Computed values

* Hf2TaSi2Ge (Cmmm): HLE17 density of states within about 0.2 eV of the Fermi energy 0.490 states/eV per atom
* AlB2N2Sb (Imm2): mTASK density of states within about 0.2 eV of the Fermi energy 0.153 states/eV per atom
* orthorhombic Zr₂Ag₂Ga₃Sn (Fmmm, #69): rMS-RPBEl density of states within about 0.2 eV of the Fermi energy 0.376 states/eV per atom
* tetragonal Hf₃Ni₄ (I4/mmm, #139), in the unit cell of Ti₃Ni₄: BEEF-vdW density of states within about 0.2 eV of the Fermi energy 0.708 states/eV per atom
* MnPtPdNi (P2/m): r²SCAN+rVV10 density of states within about 0.2 eV of the Fermi energy 0.590 states/eV per atom, ⟨vF⟩ 4.898 10⁵ m/s, spin polarization near the Fermi level -44.32 %, highest spin moment of any atom 4.026 μ_B
* tetragonal Ba₂LiAg₃Sn₄ (P4̄m2, #115): GGA-PBEsol density of states within about 0.2 eV of the Fermi energy 0.539 states/eV per atom
* Zr3Fe2Cu (Cmmm): GGA-PBEsol density of states within about 0.2 eV of the Fermi energy 0.706 states/eV per atom
* γ′-trinickel aluminide (Pm3̄m, #221), (001)-plane biaxial strain: -1%: HSE06 hybrid DFT density of states within about 0.2 eV of the Fermi energy 0.213 states/eV per atom, spin polarization near the Fermi level 14.52 %, highest spin moment of any atom 0.564 μ_B [measured: unstrained Ni3Al (cubic Cu3Au type (L1_2), Pm-3m): ordered moment = 0.075 μB (for Ni, magnetisation)]
* hexagonal CaNi₃Si₂ (P6/mmm, #191): GGA-PBEsol density of states within about 0.2 eV of the Fermi energy 0.624 states/eV per atom
* orthorhombic Ba₃Ge₂Si₂ (Immm, #71), 3 GPa: GGA-PBEsol density of states within about 0.2 eV of the Fermi energy 0.564 states/eV per atom
* CrV3P4 (Pm), -1% biaxial strain in the (001) plane: r2SCAN meta-GGA (remark: doubtful: the average over energy may be far from the value at the Fermi level itself, and can even change the other way) density of states within about 0.2 eV of the Fermi energy 0.511 states/eV per atom
* Hf2Mn3Ga (R-3m), at 20 GPa: vdW-DF-cx density of states within about 0.2 eV of the Fermi energy 0.921 states/eV per atom
* rhombohedral elemental phosphorus (R3̄m, #166), R3̄m before relaxation: r²SCAN+D4 density of states within about 0.2 eV of the Fermi energy 0.125 states/eV per atom
* tetragonal Ti₃Cu₄ (I4/mmm, #139): GGA-PBEsol density of states within about 0.2 eV of the Fermi energy 0.523 states/eV per atom, spin polarization near the Fermi level 1.84 %, highest spin moment of any atom 0.247 μ_B [measured: ordered moment = 0.17 μB (single crystal, for Ti, 5 K, single-crystal neutron diffraction)]
* tetragonal FePd₂Ni₅ (I4/mmm, #139), 1.5 GPa: BEEF-vdW density of states within about 0.2 eV of the Fermi energy 0.941 states/eV per atom, spin polarization near the Fermi level -62.07 %, highest spin moment of any atom 2.917 μ_B
* orthorhombic Sr₄AuZn₃ (Pmm2, #25): HSE06 hybrid DFT density of states within about 0.2 eV of the Fermi energy 0.682 states/eV per atom
* hexagonal WNbS₄ (P6̄m2, #187): rev-vdW-DF2 density of states within about 0.2 eV of the Fermi energy 0.455 states/eV per atom, modulus of rigidity (Hill average) 34.07 GPa, aggregate Young's modulus Y (VRH) 85.23 GPa, elastic constant C11 206.6 GPa, elastic constant C12 59.64 GPa, elastic constant C13 9.20 GPa
* hexagonal Sc₃CoSn₃Ge₂ (P6̄2m, #189): DFT-LDA density of states within about 0.2 eV of the Fermi energy 0.872 states/eV per atom
* monoclinic ZrPd₂CoSi₄ (Pm, #6): HSE06 hybrid DFT density of states within about 0.2 eV of the Fermi energy 0.233 states/eV per atom
* monoclinic In₃AlN₂As₂ (Pm, #6): TASK density of states within about 0.2 eV of the Fermi energy 0.022 states/eV per atom
* Fe4PtNi (Cmmm): MVS density of states within about 0.2 eV of the Fermi energy 0.850 states/eV per atom, spin polarization near the Fermi level -68.53 %, highest spin moment of any atom 2.946 μ_B
* orthorhombic zirconium monogermanide (Pnma, #62), 2 GPa: SCAN density of states within about 0.2 eV of the Fermi energy 0.216 states/eV per atom
* tetragonal Au₂CoSn (P4/mmm, #123): WC density of states within about 0.2 eV of the Fermi energy 1.255 states/eV per atom, ⟨vF⟩ 2.576 10⁵ m/s, spin polarization near the Fermi level -70.84 %, highest spin moment of any atom 1.574 μ_B
* hexagonal SrZnSn (P6̄m2, #187): GGA-PBEsol density of states within about 0.2 eV of the Fermi energy 0.441 states/eV per atom